CuFeO(AsO4) [C2/c, monoclinic] / r2SCAN meta-GGA / average volume per atom 11.5 Å^3/atom
Cr5Ge [C2/m] / r2SCAN meta-GGA / average volume per atom 13.6 Å^3/atom
Mg11Mn7Fe2GaRhTiGe7O40 [R3m, rhombohedral] / r2SCAN+U (remark: the magnetic order is undecided) / ferromagnetic stabilization energy relative to the lowest competing magnetic order -145 meV per magnetic atom
Ti5Mn4 [I4/mmm, tetragonal] / r2SCAN meta-GGA / maximum local magnetic moment 2.27 μB / saturation magnetization 0.14 T / magnitude of the spin polarisation of the Fermi-level density of states 77 %
Y6C3N2 [C2/m, monoclinic] / r2SCAN+rVV10 / net spin moment 0.01 μB per atom
In2Si [P-3m1, trigonal] / r2SCAN meta-GGA / average volume per atom 25.0 Å^3/atom
CrTiO3 [R3c] / r2SCAN+U / average volume per atom 10.2 Å^3/atom
ScVO4 [P2_1, monoclinic] / r2SCAN meta-GGA / average volume per atom 10.3 Å^3/atom [measured: ScVO4 (I41/amd): volume = 11.72 Å³/atom (diffraction)]
Fe2ScMoO6 [R3, rhombohedral] / r2SCAN+U / bulk modulus K 205 GPa
NaCaSb [Pnma, orthorhombic] / r2SCAN meta-GGA / energy of the ZrBeSi-type phase relative to this phase 17 meV per atom
LiBiO3 [R-3] / r2SCAN meta-GGA / elastic shear modulus 21 GPa / E 56 GPa
LuNiO2 [P21/m], double counting: following, bands: pbesol, kelvin: 600 / PBEsol+DMFT at 600 K / proportion of the DMFT states at the poorer bandgap edge belonging to one kind of magnetic ion 84 %
Mn2Fe2Tc2O9 [P-3c1, trigonal] / HSE06 hybrid DFT / calculated band-gap energy 1.86 eV
Nb3NiSi2 [P4_2/mmc, tetragonal] / r2SCAN meta-GGA / average volume per atom 15.3 Å^3/atom
Ge5OSe4 [P-3, trigonal] / r2SCAN+rVV10 / net spin moment 0.00 μB per atom
La2PdSiO6 [I4mm, tetragonal] / r2SCAN meta-GGA / theoretical density 6.90 g cm⁻³ / formation energy ΔE_cp relative to the most competing phases 303 meV per atom / atomization energy per atom 6.07 eV per atom
K2Na2CdSbAs (10-11) surface [R3m, rhombohedral] / r2SCAN meta-GGA (remark: may be polar) / γ_surf 0.27 J/m²
Y2Se3 [R-3c, rhombohedral] / r2SCAN+rVV10 / net spin moment 0.00 μB per atom
TiNbSn2 [Pmm2, orthorhombic] / r2SCAN meta-GGA / theoretical density 7.74 g cm⁻³ / formation energy ΔE_cp relative to the most competing phases 21 meV per atom / atomization energy per atom 4.66 eV per atom / N(E_F) 0.34 per eV per atom
NiCr3O6 [Pc, monoclinic] / r2SCAN+U / net spin moment 0.00 μB per atom
Mg2Ti(CN2)N2 [C2/c] / r2SCAN+rVV10 / calculated band-gap energy 1.32 eV
P2O5 [Fdd2] / diffusion Monte Carlo on cohesion (with LDA's fixed nodes) / E_coh (DMC) 5.09 eV per atom [measured: P2O5 (hexagonal, R3c): cohesive energy = 4.9512 eV per atom (0 K)]
KP3I4 [P-1] / r2SCAN+rVV10 / calculated band-gap energy 1.83 eV
Sc6Si [P-1, triclinic] / r2SCAN meta-GGA / theoretical density 3.08 g cm⁻³ / formation energy ΔE_cp relative to the most competing phases 55 meV per atom / atomization energy per atom 4.37 eV per atom / N(E_F) 0.76 per eV per atom
CuNi4Se5 [C2/m, monoclinic] / r2SCAN+rVV10 / average volume per atom 16.2 Å^3/atom
Ti3V10O16 [Pm-3n, cubic] / r2SCAN+U / energy gain of noncollinear order over the lowest collinear state 0.5 meV per magnetic atom / energy gain of noncollinear order at fixed geometry 4.8 meV per magnetic atom / noncoplanar stabilization energy relative to the most stable coplanar or collinear spin configuration 0.5 meV per magnetic atom / E(trial's own order) − E(lowest order found, collinear or not) 0.5 meV per magnetic atom / ∠(S_i, S_j) for the closest spins that are neither parallel nor antiparallel 125 degrees / resultant moment per magnetic site with spin orientations relaxed 0.00 μB
PbMgO(CO3) [Pnma] / HSE06 hybrid DFT / average volume per atom 13.1 Å^3/atom
Ir3Cu5 [R-3m, rhombohedral] / r2SCAN meta-GGA / theoretical density 14.53 g cm⁻³ / atomization energy per atom 5.01 eV per atom / N(E_F) 0.701 per eV per atom
Ba2CaRuSb3 [P1, triclinic] / r2SCAN meta-GGA / average volume per atom 33.1 Å^3/atom
Hf27Si5 [P2_1/m, monoclinic], no spin / r2SCAN meta-GGA / formation enthalpy -0.27 eV per atom
Cu2HgSn2O4 [Pm, monoclinic] / r2SCAN+rVV10 / theoretical density 8.71 g cm⁻³ / formation energy ΔE_cp relative to the most competing phases 67 meV per atom / atomization energy per atom 4.27 eV per atom / N(E_F) 0.10 per eV per atom
TcAs4 [C2/c], (101) surface / r2SCAN meta-GGA / γ_surf 0.85 J/m²